[MACE-MPA-0 (machine-learned potential)] Hf4CdC2As in P-6m2: elastic constant C44 = 69.07 GPa, Poisson's ratio (Hill average) = 0.271, longitudinal speed of sound in a polycrystal = 4.389 km/s, transverse speed of sound in a polycrystal = 2.459 km/s, elastic Debye temperature = 318.1 K
[r2SCAN meta-GGA] HfCr2In in No. 123 (remark: not the ground state): elastic constant C44 = 99.28 GPa, largest spin moment on one atom = 2.731 μB, Poisson's ratio (Hill average) = 0.234, longitudinal speed of sound in a polycrystal = 4.603 km/s, transverse speed of sound in a polycrystal = 2.713 km/s, elastic Debye temperature = 346.6 K
[PET-OMAD-S (machine-learned potential)] RbHgTlCl6 in P312: elastic constant C44 = 6.03 GPa, Poisson's ratio (Hill average) = 0.372, longitudinal speed of sound in a polycrystal = 2.250 km/s, transverse speed of sound in a polycrystal = 1.017 km/s, elastic Debye temperature = 107.4 K
[BLYP] IrPb2 in No. 225: elastic constant C44 = 14.84 GPa, Poisson's ratio (Hill average) = 0.362, longitudinal speed of sound in a polycrystal = 2.733 km/s, transverse speed of sound in a polycrystal = 1.269 km/s, elastic Debye temperature = 141.6 K
[SevenNet-l3i5 (machine-learned potential)] RuMn2Al3 in No. 123: elastic constant C44 = 88.54 GPa, Poisson's ratio (Hill average) = 0.290, longitudinal speed of sound in a polycrystal = 5.974 km/s, transverse speed of sound in a polycrystal = 3.248 km/s, elastic Debye temperature = 457.8 K
[r2SCAN meta-GGA] PuNi3 in No. 221 (remark: doubtful): elastic constant C44 = 7.09 GPa, largest spin moment on one atom = 4.210 μB, Poisson's ratio (Hill average) = 0.448, longitudinal speed of sound in a polycrystal = 3.533 km/s, transverse speed of sound in a polycrystal = 1.082 km/s, elastic Debye temperature = 152.5 K
[SevenNet-l3i5 (machine-learned potential)] Mn2Hg2STe3 in No. 160 (remark: not the ground state): elastic constant C44 = 10.99 GPa, Poisson's ratio (Hill average) = 0.363, longitudinal speed of sound in a polycrystal = 2.978 km/s, transverse speed of sound in a polycrystal = 1.379 km/s, elastic Debye temperature = 146.5 K
[DFT (PBEsol)] ordered Hg0.5Zn0.5S in No. 186, keeping the HgZnSe2 lattice: elastic constant C44 = 20.55 GPa, Poisson's ratio (Hill average) = 0.227, longitudinal speed of sound in a polycrystal = 3.376 km/s, transverse speed of sound in a polycrystal = 2.006 km/s, elastic Debye temperature = 224.5 K
[PET-OMat-S (machine-learned potential)] Mo2WSi3C6 in No. 156: elastic constant C44 = 37.83 GPa, Poisson's ratio (Hill average) = 0.355, longitudinal speed of sound in a polycrystal = 6.930 km/s, transverse speed of sound in a polycrystal = 3.283 km/s, elastic Debye temperature = 485.8 K
[SevenNet-l3i5 (machine-learned potential)] NaRhF6 in No. 148: elastic constant C44 = 12.75 GPa, Poisson's ratio (Hill average) = 0.177, longitudinal speed of sound in a polycrystal = 2.467 km/s, transverse speed of sound in a polycrystal = 1.546 km/s, elastic Debye temperature = 203.0 K
[MACE-MPA-0 (machine-learned potential)] NbAlN in No. 129 (remark: doubtful: the cell is unstable against strain in DFT): elastic constant C44 = 58.70 GPa, Poisson's ratio (Hill average) = 0.360, longitudinal speed of sound in a polycrystal = 6.981 km/s, transverse speed of sound in a polycrystal = 3.267 km/s, elastic Debye temperature = 474.7 K
[optPBE-vdW] LiTiIrSn in No. 216: elastic constant C44 = 88.55 GPa, Poisson's ratio (Hill average) = 0.303, longitudinal speed of sound in a polycrystal = 4.844 km/s, transverse speed of sound in a polycrystal = 2.573 km/s, elastic Debye temperature = 340.9 K
[PET-MAD-S 1.6 (machine-learned potential)] Zr5Pt3 in No. 115: elastic constant C44 = 18.72 GPa, Poisson's ratio (Hill average) = 0.380, longitudinal speed of sound in a polycrystal = 3.945 km/s, transverse speed of sound in a polycrystal = 1.738 km/s, elastic Debye temperature = 218.3 K; vs expt.: Zr5Pt3 (P63/mcm): Debye temperature 190 K (from the heat capacity, on a polycrystal)
[DFT (PBEsol)] AgTaO3 in Pm-3m: elastic constant C44 = 57.36 GPa, Poisson's ratio (Hill average) = 0.319, longitudinal speed of sound in a polycrystal = 6.176 km/s, transverse speed of sound in a polycrystal = 3.185 km/s, elastic Debye temperature = 459.0 K
[PET-OMat-S (machine-learned potential)] Mg3Cu4Al in No. 139: elastic constant C44 = 67.76 GPa, Poisson's ratio (Hill average) = 0.275, longitudinal speed of sound in a polycrystal = 5.215 km/s, transverse speed of sound in a polycrystal = 2.905 km/s, elastic Debye temperature = 392.2 K
[PET-MAD-S 1.6 (machine-learned potential)] Al8PAs4Sb3 in No. 160: elastic constant C44 = 31.75 GPa, Poisson's ratio (Hill average) = 0.260, Vickers hardness (empirical estimate) = 5.277 GPa, longitudinal speed of sound in a polycrystal = 5.332 km/s, transverse speed of sound in a polycrystal = 3.037 km/s, elastic Debye temperature = 343.8 K
[PET-OMAD-S (machine-learned potential)] Cs2AgSnBr5Cl in No. 107: elastic constant C44 = 9.77 GPa, Poisson's ratio (Hill average) = 0.321, longitudinal speed of sound in a polycrystal = 3.009 km/s, transverse speed of sound in a polycrystal = 1.544 km/s, elastic Debye temperature = 161.4 K
[PET-OMAD-S (machine-learned potential)] Au3Cu2 in R-3m: elastic constant C44 = 23.05 GPa, Poisson's ratio (Hill average) = 0.410, longitudinal speed of sound in a polycrystal = 3.544 km/s, transverse speed of sound in a polycrystal = 1.385 km/s, elastic Debye temperature = 189.5 K
[SevenNet-0 (machine-learned potential)] La2MnIr3P4 in No. 115: elastic constant C44 = 23.95 GPa, Poisson's ratio (Hill average) = 0.396, longitudinal speed of sound in a polycrystal = 3.644 km/s, transverse speed of sound in a polycrystal = 1.513 km/s, elastic Debye temperature = 197.2 K
[r2SCAN meta-GGA] Cu2AuAl in No. 123, keeping the Pd2AuAl lattice: elastic constant C44 = 46.09 GPa
[MACE-MPA-0 (machine-learned potential)] Ag5Pt2 in No. 139: elastic constant C44 = 47.55 GPa, Poisson's ratio (Hill average) = 0.344, longitudinal speed of sound in a polycrystal = 3.530 km/s, transverse speed of sound in a polycrystal = 1.722 km/s, elastic Debye temperature = 223.4 K
[PET-OMat-S (machine-learned potential)] CrSn2O6 in P42/mnm: elastic constant C44 = 60.04 GPa, Poisson's ratio (Hill average) = 0.354
[MACE-MPA-0 (machine-learned potential)] Ti3Mo2Cu in P-3m1: elastic constant C44 = 49.88 GPa, Poisson's ratio (Hill average) = 0.351, longitudinal speed of sound in a polycrystal = 5.343 km/s, transverse speed of sound in a polycrystal = 2.560 km/s, elastic Debye temperature = 345.2 K
[MACE-MPA-0 (machine-learned potential)] CoNi3Fe4 in R3m: elastic constant C44 = 43.09 GPa, Poisson's ratio (Hill average) = 0.367, longitudinal speed of sound in a polycrystal = 5.172 km/s, transverse speed of sound in a polycrystal = 2.368 km/s, elastic Debye temperature = 351.1 K
[r2SCAN meta-GGA] GaAl2Bi3 in P3m1: elastic constant C44 = 22.09 GPa, Poisson's ratio (Hill average) = 0.262, longitudinal speed of sound in a polycrystal = 3.458 km/s, transverse speed of sound in a polycrystal = 1.963 km/s, elastic Debye temperature = 204.3 K
[DFT (PBEsol)] HgZnSTe in No. 160: elastic constant C44 = 17.26 GPa, Poisson's ratio (Hill average) = 0.334, longitudinal speed of sound in a polycrystal = 3.514 km/s, transverse speed of sound in a polycrystal = 1.754 km/s, elastic Debye temperature = 196.3 K
[r2SCAN meta-GGA] BaMgSi in P63/mmc: elastic constant C44 = 29.39 GPa, Poisson's ratio (Hill average) = 0.190, longitudinal speed of sound in a polycrystal = 4.718 km/s, transverse speed of sound in a polycrystal = 2.918 km/s, elastic Debye temperature = 306.0 K
[r2SCAN meta-GGA] CdHg5SSe5 in No. 156: elastic constant C44 = 11.56 GPa, Poisson's ratio (Hill average) = 0.378, longitudinal speed of sound in a polycrystal = 3.066 km/s, transverse speed of sound in a polycrystal = 1.357 km/s, elastic Debye temperature = 148.4 K
[PET-OMAD-S (machine-learned potential)] NbMoCdC in No. 164: elastic constant C44 = 67.14 GPa, Poisson's ratio (Hill average) = 0.292, longitudinal speed of sound in a polycrystal = 5.179 km/s, transverse speed of sound in a polycrystal = 2.809 km/s, elastic Debye temperature = 380.2 K
[PET-OMat-S (machine-learned potential)] Ti2Ru2CoCuAl2 in No. 115: elastic constant C44 = 103.7 GPa, Poisson's ratio (Hill average) = 0.306, longitudinal speed of sound in a polycrystal = 6.295 km/s, transverse speed of sound in a polycrystal = 3.330 km/s, elastic Debye temperature = 464.8 K
[vdW-DF3-opt1] RhCoInAl in No. 216: elastic constant C44 = 71.31 GPa, Poisson's ratio (Hill average) = 0.379, longitudinal speed of sound in a polycrystal = 5.169 km/s, transverse speed of sound in a polycrystal = 2.282 km/s, elastic Debye temperature = 317.7 K
[PET-OMat-S (machine-learned potential)] Nb2MnAu9 in No. 123: elastic constant C44 = 23.74 GPa, Poisson's ratio (Hill average) = 0.436, longitudinal speed of sound in a polycrystal = 3.201 km/s, transverse speed of sound in a polycrystal = 1.078 km/s, elastic Debye temperature = 139.4 K